DFT results

Na2ZrF6 (sodium zirconium fluoride) (P-31m)
functional: r²SCAN0
calculated band gap: 10.76 eV

RbYS2 (rubidium yttrium sulfide) (R-3m)
functional: HSE06 hybrid DFT
calculated band gap: 3.30 eV
observed: RbYS2 (R-3m): band gap = 4.04 eV (doped, band edge in photoluminescence excitation)

KFePdF6 (potassium iron palladium fluoride) (Pmna)
functional: r²SCANh
calculated band gap: 2.42 eV

CuMn3Te3Br (P63/mmc)
functional: r2SCAN meta-GGA
calculated band gap: 0.40 eV

TbCoH3 (terbium cobalt hydride) (Pm-3m)
functional: DFT (PBE)
remark: 4f levels left out
calculated band gap: 0.00 eV

Th3Sn2C (thorium tin carbide) (P4/mbm), no spin
functional: r2SCAN meta-GGA
calculated band gap: 0.00 eV

BPS4 (I222)
functional: HSE06 hybrid DFT
calculated band gap: 3.48 eV
observed: BPS4 (alloy, Ibam): band gap = 3.3 eV (UV-vis-NIR spectroscopy)

Cs2BeO2 (cesium beryllium oxide) (P2_1/c)
functional: HSE06 hybrid DFT
calculated band gap: 3.83 eV